Y10PN (space group #10) (ε_biax = +3% in the (001) plane, all other strains zero) was studied in r2SCAN, where its density of states within about 0.4 eV of the Fermi level equals 1.286 states/eV per atom, its energy relative to the unstrained cell equals 20.24 meV/atom and its mean in-plane stress, positive in tension equals 3.362 GPa.

the Ti-Nb compound Ti2Nb3 (space group #166) was studied in HSE06, where its theoretical band gap equals 0.00 eV.

Within r2SCAN, wurtzite CdS (space group P63mc) (+0.75% shear strain between [0001] and [1-100]) is found to have a lowest optical phonon at the zone centre (negative if imaginary) of 42.01 cm⁻¹, a mean lattice thermal conductivity at 300 K of 13.52 W/(m K), a lattice thermal conductivity across the c axis at 300 K of 13.32 W/(m K), a lattice thermal conductivity along the c axis at 300 K of 13.92 W/(m K) and a mean lattice thermal conductivity at 300 K with a single isotope of each element of 14.19 W/(m K). When unstrained CdS (P63mc) is measured, the thermal conductivity is 20 W/(m K) (283 K, handbook value). When unstrained CdS (greenockite, P63mc) is measured, the thermal conductivity is 14 W/(m K) (in the basal plane) and the thermal conductivity is 16 W/(m K) (along c).

Within PBEsol, the Pd-In-Sn-Bi compound PdIn2SnBi (space group #156) (using the CuIn2SnBi cell parameters) is found to have a lowest optical phonon at the zone centre (negative if imaginary) of 60.60 cm⁻¹.

the Co-Fe-Cu compound CoFe3Cu (space group #10) was studied in AM05, where its net moment equals 1.72 μB per atom.

beta-InSe (space group #194) (uniaxial [1-100] strain of +2%) was studied in HSE06+D3, where its theoretical band gap equals 1.11 eV. Experiment gives unstrained InSe (P63/mmc) a band gap of 1.28 eV.

the erbium iron silicide ErFe2Si2 (space group #139) was studied in PBEsol, where its net moment equals 0.66 μB per atom.

the strontium cobalt germanide SrCo2Ge2 (space group #139) was studied in RPA@r²SCAN, where its energy of formation equals -0.38 eV per atom.

Mo2Ag2Cu (space group I4mm) (+0.8% uniaxial strain along [001]) was studied in LDA, where its density of states within about 0.2 eV of the Fermi level equals 0.710 states/eV per atom.

Ba2CuO2I (space group #166) was studied in r2SCAN, where its volume equals 27.8 Å³ per atom. Measurements on Ba2CuO2I (P21/m) find a volume of 28.10 Å³/atom (diffraction).

RbLaIn2Cl6 (space group R3) (+1.6% biaxial strain in the (10-10) plane) was studied in PBEsol, where its lowest optical phonon at the zone centre (negative if imaginary) equals 41.52 cm⁻¹, its mean electronic relative permittivity equals 3.288 and its long-wavelength refractive index (mean over directions) equals 1.813.

the zirconium nickel germanide ZrNi2Ge (space group #194) was studied in PBEsol, where its density of states within about 0.2 eV of the Fermi level equals 0.700 states/eV per atom, its shear modulus (Hill average) equals 84.72 GPa, its Young's modulus (Hill average) equals 219.7 GPa, its elastic constant C11 equals 305.9 GPa, its elastic constant C12 equals 145.9 GPa and its elastic constant C13 equals 108.0 GPa.

the strontium silver telluride SrAg2Te2 (space group #164) was studied in mBEEF, where its volume equals 29.5 Å³ per atom.

Within PET-OMat-S (machine-learned potential), ZrTi4VN6 (space group R3) is found to have an elastic constant C44 of 73.21 GPa, a Poisson's ratio (Hill average) of 0.295, a longitudinal speed of sound in a polycrystal of 8.346 km/s, a transverse speed of sound in a polycrystal of 4.497 km/s and an elastic Debye temperature of 696.6 K.

LuTaSe4 (space group P2/c) was studied in HSE06, where its theoretical band gap equals 1.15 eV.

Within LDA, the Mg-Ga compound Mg3Ga (space group #221) is found to have a density of states within about 0.2 eV of the Fermi level of 0.373 states/eV per atom and a mean Fermi velocity of 10.31 10⁵ m/s.